Simulation summary

C₁₀H₁₂N₂O₈S₂ [P1̄] by HSE06+D3 -> volume 10.3 Å3/atom; vs experiment: volume = 10.53 Å³/atom (diffraction)
ordered In₀.₂₅Al₀.₇₅As₀.₂₅P₀.₂₅Sb₀.₅ [I2₁2₁2₁] by MACE-MPA-0 (machine-learned potential) -> volume 27.2 Å3/atom
Na₂CdSiSeS₃ [Cm] by DFT-HSE06 -> calculated band gap 3.23 eV
ordered Hf₀.₅Zr₁.₅MoSi₂ [Amm2], (001) biaxial strain, ε = +2% by HSE12 -> volume 17.3 Å3/atom
CrRh₂Pb [I4/mmm], (001) biaxial strain, ε = +2% by optB88-vdW -> net magnetic moment μ 0.00 μ_B/atom
Ba₂FePbO₆ [Fm3̄m] by r²SCAN-L (remark: not the ground state) -> net magnetic moment μ 0.33 μ_B/atom
MnAg₅ [Cmmm] by r²SCAN+rVV10 (remark: doubtful: it includes the strain energy of another functional's geometry) -> formation enthalpy 0.02 eV per atom
ordered Mg₀.₅Cd₀.₅Se [I4̄2d] by TM -> formation enthalpy -0.88 eV per atom